Simulation summary

CO2 (P42/mnm), at 1 GPa by DFT-LDA (remark: without LO-TO splitting) => ω_max(Γ) 2386 cm⁻¹; vs experiment: CO2 (alpha-CO2 (cubic), Pa-3): highest zone-centre phonon 2344 cm⁻¹ (film, 65 K, infrared transmission spectroscopy)
In5GaP6 (C2/m) by GAM => D(E) averaged from about 0.4 eV below to about 0.4 eV above EF 0.282 states/eV per atom
FePt (R-3m) by DFT-LDA => calculated bandgap energy 0.00 eV; vs experiment: FePt (P4/mmm): band gap 0 eV (metallic, no gap)
Pd5Au (P4/mmm, tetragonal) by EAM (force field) => lowest optical phonon frequency at Γ (imaginary shown as negative) 56.22 cm⁻¹
LaAuS2 (Pc) by r2SCAN meta-GGA => effective mass of electrons 0.55 m₀
LuFeSi (Cmcm, orthorhombic) by mBEEF (remark: doubtful) => mean atomic volume 16.0 Å³ per atom
Cr5Ni3 (Cmmm, orthorhombic) by MEAM (force field) (remark: doubtful: it relaxed to a cell whose proportions differ from the given one's by over 8%) => lowest optical phonon frequency at Γ (imaginary shown as negative) 99.82 cm⁻¹
wurtzite InN (P63mc) by r²SCAN+D4 => mean atomic volume 15.5 Å³ per atom; vs experiment: volume 15.39 Å³/atom (diffraction)
BaPb3 (R-3m, rhombohedral) by PET-OMAD-S (machine-learned potential) => ΔHf -0.41 eV atom⁻¹; vs experiment: formation enthalpy -42 kcal/mol (298 K)
HfFe2 (Fd-3m, cubic), ferromagnetic alignment by r²SCAN+SOC => D(E) averaged from about 0.2 eV below to about 0.2 eV above EF 0.487 states/eV per atom, maximum local spin moment 2.227 Bohr magnetons, largest absolute orbital contribution to an atom's magnetic moment 0.042 Bohr magnetons
C5H5ClIAs (P2_1/m, monoclinic) by DD-r²SCANH => calculated bandgap energy 4.50 eV
C2H2Cl4 (P2_1/c, monoclinic), at 1 gigapascals by r²SCAN+D3(BJ) => calculated bandgap energy 5.35 eV
Mn3Fe4 (I4/mmm, tetragonal) by GGA-PBEsol => D(E) averaged from about 0.2 eV below to about 0.2 eV above EF 1.271 states/eV per atom, near-EF spin polarization 50.08 %, maximum local spin moment 2.202 Bohr magnetons
LaCoZn3 (Pm-3m) by optB88-vdW+SOC => D(E) averaged from about 0.2 eV below to about 0.2 eV above EF 0.793 states/eV per atom, maximum local spin moment 0.017 Bohr magnetons
HfNbSe4 (P-3m1) by PET-OMat-S (machine-learned potential) (remark: doubtful: it includes the strain energy of another functional's geometry) => ΔHf -1.04 eV atom⁻¹
MnIn2 (P4/mmm, tetragonal) by GGA-PBEsol => elastic tensor component C12 10.56 GPa, elastic tensor component C13 46.32 GPa, elastic tensor component C33 211.5 GPa, elastic tensor component C44 41.84 GPa, maximum local spin moment 2.343 Bohr magnetons, Poisson's ratio (Voigt–Reuss–Hill average) 0.248
Na3LuCl6 (R-3, rhombohedral) by PET-OMAD-S+D3(BJ) (machine-learned potential) => mean atomic volume 24.4 Å³ per atom
PdAu2In6 (C2/c, monoclinic) by GGA-PBEsol => mean atomic volume 22.4 Å³ per atom
Sr3MgO4 (Pm-3m) by optB88-vdW => mean atomic volume 15.9 Å³ per atom
Al2Ga2Sb3As (P3m1) by TASK => hole effective mass (harmonic mean over directions) 0.180 m₀, median optical excitation energy 4.608 eV
Sc2MnGa (P4/mmm, tetragonal) by GGA-PBEsol => ΔHf -0.29 eV atom⁻¹
chalcopyrite AgGaSe2 by GLLB-SC => hole effective mass (harmonic mean over directions) 0.237 m₀
MoCo5 (Cmmm, orthorhombic) by HSE06 hybrid DFT (remark: doubtful: it relaxed to a cell whose proportions differ from the given one's by over 8%) => ΔHf 0.09 eV atom⁻¹
Pt8Ag (I4/mmm, tetragonal) by GGA-PBEsol => mean atomic volume 15.1 Å³ per atom
SnCd6S3Se4 (R3m, rhombohedral) by GGA-PBEsol (remark: doubtful) => D(E) averaged from about 0.4 eV below to about 0.4 eV above EF 0.119 states/eV per atom
Cr4CoNiB4 (Pmmm, orthorhombic), (100) plane strained biaxially by -1% by r2SCAN meta-GGA => cell length a 3.045 angstrom, unit cell dimension b 4.306 angstrom, c-axis length 6.521 angstrom, density ρ 7.163 g/cm^3, average nearest-neighbor distance ⟨dNN⟩ 1.965 angstrom, shortest bond length from Co to its first coordination sphere 1.989 angstrom
AlGaTe2 (Cm, monoclinic), (001) plane strained biaxially by -3% by rVV10 => calculated smallest direct gap 1.256 eV
Mg4IrPtAl2 (P-6m2), at 6 GPa by LAK => reflectance at 589 nm 43.41 %, real refractive index (589 nm) 2.864, 589 nm extinction coefficient 2.305, real refractive index (193 nm) 1.322, 193 nm extinction coefficient 1.776
RbKNaP (P6_3mc, hexagonal) by HSE06 hybrid DFT => calculated bandgap energy 0.91 eV
cubic TiS2 (Fd-3m, cubic), ε_[001] = -2.4%, uniaxial by GFN1-xTB (tight binding) => mean atomic volume 18.6 Å³ per atom; vs experiment: unstrained TiS2 (C2/m): volume 39.12 Å³/atom (diffraction)
MgCo2AsP (Fmm2, orthorhombic), Fmm2 atomic arrangement by HSE06 hybrid DFT => D(E) averaged from about 0.4 eV below to about 0.4 eV above EF 0.280 states/eV per atom, near-EF spin polarization 12.96 %, maximum local spin moment 0.861 Bohr magnetons
hexagonal Ni3Sn by GGA-PBEsol => D(E) averaged from about 0.2 eV below to about 0.2 eV above EF 0.594 states/eV per atom